Simulation summary

| crystal | symmetry | system | measured | theory | remark | result |
|---|---|---|---|---|---|---|
| trigonal CsTlZn$_{2}$Sb$_{2}$ (11$\bar{2}$0) surface | P$\bar{3}$m1 | 6.8 Å thick | - | HSE06 | - | average distance from each atom to its closest neighbor 2.886 Å; extent of the slab's atomic coordinates along the surface normal 5.623 Å; minimum interatomic distance 2.511 Å |
| orthorhombic Co$_{3}$Cu$_{3}$Sn$_{2}$ | Pmmm | - | - | HISS | doubtful | net spin moment 0.63 μ_B/atom |
| tetragonal Ba$_{2}$Ca$_{2}$SbBiS (100) surface | I4mm | 10.4 Å thick | - | rev-vdW-DF2 | - | IP 3.03 eV |
| monoclinic gadolinium niobate | C2/c | point defect $\mathrm{Pt_{Nb}}$, 1 out of 4 | undoped GdNbO4 (monoclinic fergusonite, C2/c): band gap 4.93 eV (powder, UV-vis diffuse reflectance) | HISS | doubtful | computed largest E$_{g}$ near the Fermi energy 2.093 eV |
| monoclinic Ag$_{2}$GaAl$_{6}$ | C2/m | - | - | r2SCAN-L | - | D(E) averaged from about 0.2 eV below to about 0.2 eV above E$_{F}$ 0.346 states/eV per atom |
| ZrPd5Ag2 | I4/mmm | (100) surface, 4.0 Å film | - | EV93 | doubtful | D(E) averaged from about 0.2 eV below to about 0.2 eV above E$_{F}$ 0.353 states/eV per atom |
| orthorhombic Nb$_{4}$NiPt$_{3}$ | Fmm2 | - | - | LDA | doubtful: it includes the strain energy of another functional's geometry | E$_{mix}$ (ref. NbPt and NbNi, both Pmma) 18.45 meV/atom |
| triclinic BiSb$_{5}$Se$_{4}$S$_{2}$Te$_{3}$ | P1 | - | - | HSE06+D3 | - | Sb–neighbour distance averaged over the 6 closest atoms 2.950 Å |
| orthorhombic In$_{4}$GaTe$_{5}$ (010) surface | Immm | 12.3 Å thick | - | HSE12s | doubtful: it includes the strain energy of another functional's geometry | surface energy γ 0.15 J m⁻² |
| orthorhombic GdMnGe$_{2}$O$_{7}$ | Cmme | point defect $\mathrm{Se_{O}}$ (next to 2 Ge), 1 out of 28 | - | TASK | - | total spin magnetic moment of the cell 44 Bohr magnetons; largest local magnetic moment (spin contribution) 6.752 Bohr magnetons |
| La2Ti2SiO9 | C2/m | Mn substituting for Ti (site 1 of 2), 1 in 4 | - | PBEsol | - | energy of substitution 3.96 eV |
| cubic FrPbF$_{3}$ | Pm$\bar{3}$m | point defect $\mathrm{Ge_{Pb}}$, 1 out of 7 | - | HSE06 | - | computed largest E$_{g}$ near the Fermi energy 3.574 eV; computed E$_{LUMO}$ − E$_{HOMO}$ 3.574 eV |
| BaIrAs$_{2}$ | - | thin (001)-oriented layer, thickness ≈ 11 Å, indices referred to the ordered cell, Ni substituted for the outermost Ir | - | HSE06 | - | computed E$_{g}$ 0.00 eV |
| ZrTi3Zn8 | P3m1 | neutral Ti vacancy (next to 1 Ti, 12 Zn and 3 Zr), 36-atom cell, from the pure elements | - | r2SCAN | - | energy of formation 2.28 eV |
| tetragonal AgCuIn$_{2}$Te$_{4}$ (100) surface | I$\bar{4}$2m | 15.8 Å thick | - | HSE06 | - | average distance from each atom to its closest neighbor 2.661 Å; extent of the slab's atomic coordinates along the surface normal 16.53 Å; minimum interatomic distance 2.562 Å |
| monoclinic AgP$_{3}$O$_{8}$ (110) surface | C2/m | 4.1 Å thick | - | mBEEF | - | IP 7.40 eV |
| tetragonal SrHfO3 | I4/mcm | - | - | PBEsol | - | cell volume per atom 13.4 Å^3/atom |
| tetragonal TiCu$_{8}$ | I4/mmm | - | - | OFR2 | doubtful: it includes the strain energy of another functional's geometry | ΔH$_{f}$ 0.02 eV atom⁻¹ |
| tetragonal SrNbIr (100) surface | P4/nmm | 11.3 Å thick | - | PET-OMat-S (machine-learned potential) | - | surface energy γ 1.15 J m⁻² |
| YPt2Al | R-3m | neutral Pt vacancy, 32-atom cell | - | r2SCAN | - | mean radial shift ⟨Δr⟩ of the defect's first neighbours (negative if inward) -0.006 Å; maximum displacement of a host atom from its unrelaxed position 0.143 Å |
| monoclinic BeZnGe$_{2}$As$_{4}$ | C2 | - | - | r2SCAN | - | hole effective mass (harmonic mean over directions) 0.158 m_0 |
| tetragonal Ag$_{9}$Al$_{2}$Sn | P4/mmm | point defect $\mathrm{Ga_{Al}}$, 1 out of 4 | - | PBEsol | - | energy of substitution 0.25 eV |
| tetragonal MnZn$_{3}$Te$_{4}$ | P$\bar{4}$2m | point defect $\mathrm{Cu_{Zn}}$ (site 2 of 2), 1 out of 12 | - | r2SCAN | - | computed largest E$_{g}$ near the Fermi energy 1.341 eV; computed E$_{LUMO}$ − E$_{HOMO}$ 0.000 eV |
| monoclinic Ba$_{8}$Zn$_{4}$N$_{4}$SbAs$_{2}$P | Cm | - | - | PBEsol | - | computed E$_{g}$ 0.52 eV |